BCuS₄Sr [I4/mcm, No. 140] by r2SCAN => shear modulus 17 GPa, Young's modulus 46 GPa
As₃CsO₁₆Zr₄ [P4̄2m, No. 111] by r2SCAN => density 2.77 g/cm³, energy above competing phases 78 meV/atom, cohesive energy 5.80 eV/atom
SiO2 [R-3c] by HSE06 => calculated least direct gap 7.74 eV; vs measured: SiO2 (P42/mnm): optical gap = 8.75 eV (single crystal, 290 K, optical absorption threshold)
NOZr₃(0001) surface [R3̄, No. 148] by r2SCAN => surface energy 1.79 J/m2
CaPr₂YZn₂(2 1 0) surface [P2₁/m, No. 11] by r2SCAN => work function 3.25 eV
Rh4Pd4Ge [I4/mmm] by r2SCAN => bulk modulus 219 GPa
BaBr₁₁Cl₃W₆ [R3, No. 146] by r2SCAN => shear modulus 5 GPa, Young's modulus 13 GPa
Ag₂GeNiO₄ [P2/m, No. 10] by r2SCAN+U => shear modulus 47 GPa, Young's modulus 129 GPa
GaNbO₆Sn [Pna2₁, No. 33] by HSE06 => calculated band gap 4.72 eV
Be4AlAsSe4 [Cmc21] by HSE06 => energy of formation -0.83 eV/atom
C₇Y [C2/m, No. 12] by a learned potential, on a structure that the potential relaxed and DFT didn't => volume by a learned potential, on a structure that it relaxed and DFT didn't 10.12 Å³ per atom, formation energy by a learned potential, on a structure that it relaxed and DFT didn't -0.097 eV per atom, energy above rivals by a learned potential, on a structure that it relaxed and DFT didn't 57 meV per atom
LiO₃V [R3c, No. 161] by HSEsol => energy of formation -2.42 eV/atom
Ga₂Te₅ [I4/m, No. 87] by r2SCAN+rVV10 => bulk modulus 24 GPa
FeO₃Sm [R3c, No. 161] by r2SCAN+U => volume 11.7 Å³/atom; vs measured: FeO3Sm (Pnma): volume = 11.64 Å³/atom (296 K, diffraction)
O₄SbSc [P2/c, No. 13] by r2SCAN => density 5.48 g/cm³, energy above competing phases -87 meV/atom, cohesive energy 5.55 eV/atom
BaO₃Se [R3m, No. 160] by r2SCAN => electronic permittivity 3.64, lowest optical vibration at Γ 101 cm⁻¹, highest vibration at Γ, with the longitudinal shift 776 cm⁻¹, mean frequency of the polar vibrations 111 cm⁻¹
Na4GaVO4 [R-3m] by r2SCAN+U => net moment 0.02 μB/atom
CaFeMgO₆Pr [P2₁, No. 4] by r2SCAN => energy of formation -2.69 eV/atom
TlSbSe2 [P21/m] by HSE06 => calculated band gap 0.99 eV; vs measured: TlSbSe2 (monoclinic, P21): band gap = 0.82 eV (single crystal)
F₂H₄LiSrY [I4mm, No. 107] by r2SCAN, averaged at 300 K, over all directions => mean hole mass 1.36 mₑ
GeSbTe [P3m1, No. 156] by HSEsol => volume 27.7 Å³/atom
Ba₂O₆PbTi(0 1 0) surface [Amm2, No. 38] by r2SCAN => ionization energy 6.47 eV
BeGeN₂ [Pna2₁, No. 33] by r2SCAN => bulk modulus 208 GPa
CdSiTe₄Zn [I4̄, No. 82] by TASK => calculated excess of the least direct gap over the band gap in TASK 0.15 eV
HgSe₃Sn [C222, No. 21] by r2SCAN+rVV10 => density 6.16 g/cm³, energy above competing phases 50 meV/atom, cohesive energy 2.78 eV/atom
BeMgO₄Si [Cmcm, No. 63] by r2SCAN => electronic permittivity 2.86, lowest optical vibration at Γ 191 cm⁻¹, highest vibration at Γ, with the longitudinal shift 1105 cm⁻¹
CuMn₃N₄ [I4/mmm, No. 139] by r2SCAN => volume 9.1 Å³/atom
2H-CrS₂ [P6₃/mmc, No. 194] by HSE06+D3 => volume 16.3 Å³/atom
AgLi₁₅Mg₉Pd₁₁Sn₁₂ [P3m1, No. 156] by r2SCAN+rVV10 => energy of formation -0.58 eV/atom
B₆HfMg₂ [P6/mmm, No. 191] by r2SCAN => bulk modulus 175 GPa
As₃Ba₂GaGeMn₃ [P1, No. 1], j: 1.1, double counting: fixed, bands: r2scan, kelvin: 600 by r2SCAN+DMFT at 600 K with J = 1.1 eV and a fixed double counting (remark: sensitive to the assumed scattering) => paramagnet's power factor at 600 K by DMFT 0.0 μW/(cm K²)
Ge4Se3 [P-31m], (21-30) surface by r2SCAN => surface energy 0.45 J/m2